DFT (r2SCAN) gives a (11-20)-oriented surface of Mo3MnGa2C2 (P3m1, #156) (7.5 Å film) a surface formation energy of 2.15 J m⁻².
DFT-PBEsol predicts that the (11-20) surface of Cd4SnS3Te2 (R3m) (4.1 Å film) (remark: doubtful: the cells may differ in a second way, such as a distortion that only some of them made, so their differences needn't come from the stated change) has a surface formation energy of 0.18 J m⁻².
r2SCAN+D3(BJ) gives P substituting for S (site 2 of 2) in Zr3S2Se4 (P3m1) (25% P) (remark: doubtful) a total magnetic moment per cell of 0.102 μ_B and a maximum atom-resolved spin moment of 0.042 μ_B.
hybrid DFT (HSE06) predicts that the (100) surface of HfGe (Cmcm) (9.3 Å film) has a calculated bandgap of 0.00 eV. Experimentally, bulk HfGe (Pnma) has a band gap of 0 eV (metallic, no gap).
DFT (r2SCAN) gives the (100) surface of CdSbSe2I (C2/m) (13.5 Å film) a calculated bandgap of 0.81 eV.
WC gives a (010)-oriented surface of BeCd2SeTe2 (Imm2, #44) (8.5 Å film) an ionization energy of 5.04 eV.
DFT (LDA) predicts that a (110)-oriented surface of MnP-type IrSi (7.0 Å film) has a work function of 4.93 eV. Experimentally, IrSi (Pnma) has a work function of 5.08 eV (photoemission in UHV).
hybrid DFT (HSE06) gives a V_Bi^× center (12-fold site) in YAuBi2 (C2/m, #12) (32-atom cell, from the pure elements) (remark: doubtful: it includes the strain energy of another functional's geometry) a defect formation energy of 0.55 eV.
DFT (r2SCAN) predicts that a (100)-oriented surface of RhPd3 (I4/mmm, #139) (7.7 Å film) has a net magnetic moment μ of 0.61 μB per atom.
DFT (r2SCAN) gives NbMo4 (I4/m, #87) a V/N of 16.0 Å^3/atom.
hybrid DFT (HSE06) gives the (101) surface of BaMn2Bi2 (I4/mmm) (12.9 Å film) (remark: not the ground state) a calculated bandgap of 0.00 eV.
DFT (r2SCAN) gives a Pb_Sn center in Sr2CaSnTe4 (P2/m, #10) (1 in 4) a unit cell dimension a of 8.041 angstrom, a cell length b of 4.638 angstrom, a unit-cell edge length c of 8.057 angstrom, a mean distance between the dopant and its 6 nearest neighbours of 3.271 angstrom and an atomic volume change ΔΩ/Ω_0 of 0.423 %.
HSE12 gives the (100) surface of Nb6WPd (I4/mmm) (4.6 Å film) (remark: doubtful: it includes the strain energy of another functional's geometry) a surface formation energy of 2.50 J m⁻².
optPBE-vdW gives the (100) surface of Ta3Mo (Pmma) (9.2 Å film) a calculated bandgap of 0.00 eV.
DFT-PBEsol gives ordered TiAuAl0.75In0.25 (Imm2, #44) an E_f of -0.48 eV per atom.
DFT (LDA) predicts that the (110) surface of Li2CaGe (Fm-3m) (11.6 Å film) has a work function of 3.19 eV.
rVV10 predicts that W2Mo2S3Te5 (P3m1) has a B_0 of 45 GPa.
DFT-PBEsol gives a (010)-oriented surface of CaO2 (Pna21, #33) (5.4 Å film) an ionization energy of 3.17 eV.
DFT (r2SCAN) gives Hf3Zr4TaN8 (R-3m, #166) a DOS near E_F (about ±0.4 eV) of 0.318 states/eV per atom.
DFT (r2SCAN) gives a V_C^× center (next to 6 Zr) in ordered Hf1.5Zr1.5CN2 (P3m1, #156) (36-atom cell) an average displacement of first-nearest-neighbor atoms away from the defect site of 0.099 angstrom and a largest host-atom relaxation distance of 0.101 angstrom.
SevenNet-l3i5+D3(BJ) (machine-learned potential) predicts that a V_Al^× center in IrAlF6 (R-3, #148) (32-atom cell, from the pure elements) has a defect formation energy of 8.89 eV.
DFT (LDA) predicts that an As_Te center (site 1 of 2) in ordered Y2Si0.5Ge0.5Te (P2/m, #10) (1 in 8) has a DOS near E_F (about ±0.4 eV) of 0.356 states/eV per atom.
DFT (r2SCAN) gives a Sb_Te center (site 2 of 4) in HgZn5Te6 (R3, #146) (1 in 12) a substitution energy E_sub of 1.60 eV.
DFT (LDA) predicts that a (101)-oriented surface of Cr3B2 (P4/mbm, #127) (8.9 Å film) has a DOS near E_F (about ±0.2 eV) of 0.897 states/eV per atom.